Calculated properties

1. post-perovskite calcium tin oxide: hybrid DFT (HSE06) calculated direct band gap 4.33 eV
2. AlLuF6 (space group P4_2/n): DFT (r2SCAN) calculated direct band gap 7.61 eV
3. NHF6 (space group P3m1): hybrid DFT (HSE06) calculated direct band gap 5.17 eV
4. AgLiBr2 (space group P-4m2): DFT (r2SCAN) calculated direct band gap 2.83 eV
5. BaCaCl8 (space group P-1): r²SCAN+rVV10 calculated direct band gap 3.06 eV
6. BaSbO3 (space group Fm-3m): r²SCAN+rVV10 calculated direct band gap 2.09 eV [experiment: smallest direct gap 2.54 eV (breathing-distorted cubic perovskite, powder, 300 K, diffuse reflectance spectroscopy)]
7. FeMn2LiO6 (space group R3): hybrid DFT (HSE06) calculated direct band gap 2.60 eV, mass per unit volume 4.91 g/cc
8. BaK4P2Se (space group I4/mcm): DFT (r2SCAN) calculated direct band gap 1.02 eV
9. alpha-lithium gallium oxide: hybrid DFT (HSE06) calculated direct band gap 6.20 eV [experiment: LiGaO2 (orthorhombic, Pna21): band gap 5.6 eV]
10. hexagonal LiZnSb (space group P63mc): hybrid DFT (HSE06) calculated direct band gap 1.07 eV
11. perovskite KTO: hybrid DFT (HSE06) calculated direct band gap 4.25 eV [experiment: smallest direct gap 4.15 eV (295 K, spectroscopic ellipsometry)]
12. Zn3LaP3 (space group P6_3/mmc): hybrid DFT (HSE06) calculated direct band gap 1.77 eV
13. Cd5Zr2S4Cl10 (space group P-3m1): HSE06+D3 calculated direct band gap 2.50 eV, mass per unit volume 4.14 g/cc, energy relative to the most stable decomposition products 19 meV atom⁻¹
14. Cs2As4O7 (space group Pmma): hybrid DFT (HSE06) calculated direct band gap 4.12 eV
15. Ni3Cs2S4 (space group Fddd): hybrid DFT (HSE06) calculated direct band gap 2.78 eV
16. Sr2AsI (space group R-3m): hybrid DFT (HSE06) calculated direct band gap 2.27 eV